DFT results

Crystal & Symmetry & Case & Method & Remark & Result & experiment \\
\hline
TiP₂O₆F₂ & P-3, #147 & - & DFT-r2SCAN & doubtful: it includes the strain energy of another functional's geometry & formation energy -2.8 eV/atom & - \\
LiFeI₄ & P2/m, #10 & - & HSEsol & - & magnetic moment 0.8 μB/atom & - \\
Ag2BiPO6 & C2/m & on the lattice of Ag2VPO6 & DFT-HSE06 & - & mean distance to the nearest neighbour 1.823 Å; mean distance from the Bi site to its 2 nearest neighbours 2.013 Å & - \\
K4CdCl6 & R-3c & -3% biaxial strain in the (0001) plane & GW (G0W0 from r2SCAN) & - & calculated smallest direct gap 6.944 eV & - \\
Sr₃PtAl₂InPb₂ & Amm2, #38 & - & DFT-r2SCAN & - & density of states within about 0.2 eV of the Fermi level 0.380 states/eV per atom & - \\
NbNi & P4/mmm, #123 & - & DFT (LDA) & without LO-TO splitting & highest zone-center phonon 244 cm-1 & - \\
AgGa₄AlSe₈ & P-42m, #111 & - & MS2 & - & electron effective mass 0.17 m_e & - \\
Y₂NiZn & P2₁/m, #11 & under uniaxial strain of +1.6% in the [001] direction & DFT-r2SCAN & - & density of states within about 0.2 eV of the Fermi level 0.859 states/eV per atom; energy relative to the unstrained cell 0.412 meV/atom; uniaxial stress, positive in tension 0.378 GPa & - \\
D019 Fe3Ga & P63/mmc & +3% biaxial strain in the (0001) plane & GAM & - & density of states within about 0.2 eV of the Fermi level 0.996 states/eV per atom; spin polarisation near the Fermi level -67.97 %; largest spin moment on one atom 2.777 μB & unstrained Fe3Ga (Fm-3m): ordered moment = 2.18 μB (for Fe, 298 K, site D) \\
Cu2ZnSnSSe3 & P1 & -0.5% uniaxial strain along [001] & PET-MAD-S 1.6+D3(BJ) (machine-learned potential) & - & volume 22 Å³/atom & - \\
Ti₃PtSi₄ & Pm, #6 & under uniaxial strain of +1.5% in the [001] direction & DFT-PBEsol & - & density of states within about 0.2 eV of the Fermi level 0.631 states/eV per atom; energy relative to the unstrained cell 0.807 meV/atom; uniaxial stress, positive in tension 1.319 GPa & - \\
Sr6TeS4Se & C2/m & at 1 GPa & DFT-r2SCAN & - & hole mass (harmonic mean over directions) 0.536 m_e & - \\
Ti6CrSb2 & Amm2 & at 12 GPa & DFT-PBEsol & doubtful: the average over energy may be far from the value at the Fermi level itself, and can even change the other way & density of states within about 0.2 eV of the Fermi level 1.060 states/eV per atom & - \\
CsRbBa₂P₂ & P-4m2, #115 & - & AM05 & - & elastic Debye temperature 130.9 K & - \\
Na₂Ba₂UO₂S₄ & P-1, #2 & uniaxial ε_[001] = +3.6%, ε⊥ = 0 & DD-r2SCANH & - & calculated smallest direct gap 3.378 eV & - \\
RuFe₂ZnC & P4/mmm, #123 & at p = 10 GPa & DFT-PBEsol & - & density of states within about 0.2 eV of the Fermi level 0.732 states/eV per atom; spin polarisation near the Fermi level -20.69 %; largest spin moment on one atom 1.725 μB; magnetocrystalline anisotropy (positive for an easy axis) 0.142 meV/atom; magnetocrystalline anisotropy per volume (positive for an easy axis) 2.108 MJ/m³; orbital moment of the most magnetic element 0.048 μB & - \\
Cu₂BiSbS₂Cl₄ & Amm2, #38 & - & DFT (LDA) & doubtful: it relaxed to a cell whose proportions differ from the given one's by over 8% & formation energy -0.9 eV/atom & - \\
CdHgZn₂Te₄ & Pm, #6 & +1.2% biaxial strain parallel to (001) & DFT-PBEsol & doubtful: the gap is so narrow that the bands may be inverted & electron effective mass 0.03 m_e & - \\
CdSe & P6₃/mmc, #194 & NiAs-type before relaxation & SCAN+rVV10 & - & calculated band gap 0.4 eV & CdSe (wurtzite, P63mc): band gap = 1.73 eV \\
Rb₄MoS₄ & P-43m, #215 & - & DFT-r2SCAN & - & largest spin moment on one atom 1.475 μB & - \\
Ba₃SrNb₂O₉ & P-3m1, #164 & applied [0001]–[11-20] shear of +4.5% & PET-MAD-S 1.6 (machine-learned potential) & - & energy relative to the unstrained cell 5.663 meV/atom; shear stress 2.610 GPa & - \\
SrNiO3 & Pm-3m & - & HSE12s & doubtful & largest spin moment on one atom 1.310 μB & - \\
H₄Pb₂CuO₄Cl₂ & P4mm, #99 & - & DFT-r2SCAN & - & formation energy -1.2 eV/atom & - \\
VPt₃ & Pmmn, #59 & - & r2SCAN+rVV10 & - & formation energy -0.5 eV/atom & VPt3 (I4/mmm): formation enthalpy = -110 kJ/mol (direct synthesis calorimetry at 1473 K) \\